{"compound": "YAl3Ga2N6", "space_group": "P3m1", "system": "-3.6% (0001) biaxial strain, out-of-plane dimension fixed", "method": "DFT-HSE06", "calculated VBM–CBM gap [eV]": 1.1}
{"compound": "La2Co3", "space_group": "Cmce", "system": "under uniaxial strain of +0.8% in the [001] direction", "observed": "unstrained La2Co3 (Cmce): ordered moment 0.35 μB (powder, for Co, neutron diffraction)", "method": "DFT-PBEsol", "density of states within about 0.2 eV of the Fermi energy [states/eV per atom]": 0.904, "spin polarization near E_F [%]": -28.59, "maximum local spin moment [Bohr magnetons]": 0.796, "elastic strain energy [meV/atom]": 0.100, "stress along the uniaxial loading direction (positive for tension) [GPa]": 0.143}
{"compound": "InGaN2", "space_group": "Cm", "system": "under uniaxial strain of +3% in the [001] direction", "method": "DFT-PBEsol", "volume [Å^3/atom]": 13}
{"compound": "VFeGe", "space_group": "P-62m", "method": "DFT-r2SCAN", "net magnetic moment μ [μB/atom]": 0.5}
{"compound": "Ag2AuBi", "space_group": "F-43m", "method": "PBE+D3(BJ)", "remark": "doubtful: it includes the strain energy of another functional's geometry", "heat of formation [eV/atom]": 0.1}
{"compound": "PtNi3Si4", "space_group": "Pm", "system": "under biaxial strain of -0.5% in the (001) plane", "method": "DFT-PBE", "density of states within about 0.2 eV of the Fermi energy [states/eV per atom]": 0.271}
{"compound": "AlB3N3Sb", "space_group": "P3m1", "method": "DFT-PBE", "density of states within about 0.2 eV of the Fermi energy [states/eV per atom]": 0.110}
{"compound": "Ge2BiSbTe5", "space_group": "P1", "system": "ordered P1 structure with 67% unlike-atom pairs", "method": "DFT-PBE", "volume [Å^3/atom]": 33}
{"compound": "In2SeS", "space_group": "Pmn21", "method": "RPBE+D3", "directionally averaged hole effective mass (harmonic mean) [m0]": 0.431}
{"compound": "NaAlSi", "space_group": "P4/nmm", "system": "under biaxial strain of +2.25% in the (001) plane", "method": "DFT (LDA)", "lowest optical phonon frequency at Γ (imaginary shown as negative) [1/cm]": 116.5}
{"compound": "CuInSn2P4", "space_group": "I-4", "system": "under uniaxial strain of +2.4% in the [001] direction", "method": "HSE06+D3(BJ)", "calculated direct band gap [eV]": 0.935}
{"compound": "B5N2P3", "space_group": "Imm2", "method": "PET-OMAD-S (machine-learned potential)", "heat of formation [eV/atom]": -0.4}